BaFeO3 (Pm-3m): calculated and measured properties

Bulk modulus
- calculated, PBEsol: 161 GPa
- calculated, LDA: 181.5 GPa
- calculated, MACE-MPA-0 (machine-learned potential): 131.6 GPa
- calculated, r2SCAN: 160.4 GPa
- expt.: 120 GPa (powder X-ray diffraction in a diamond-anvil cell to 50 GPa)

Net moment
- calculated, r2SCAN: 0.8 μB/atom
- calculated, BEEF-vdW: 0.719 μB/atom
- calculated, WC: 0.701 μB/atom
- calculated, PBEsol+SOC: 0.694 μB/atom
- calculated, PBE: 0.713 μB/atom
- calculated, PBEsol: 0.714 μB/atom
- calculated, LDA+U: 0.799 μB/atom
- calculated, HSEsol: 0.8 μB/atom
- calculated, LDA: 0.669 μB/atom
- expt.: 0.7 μB (saturation moment per atom, cubic perovskite, powder, in a saturating field, magnetisation)

Lattice constant a
- calculated, LDA: 3.838 Å
- calculated, PBEsol: 3.884 Å
- expt.: 3.97 Å (cubic perovskite, powder)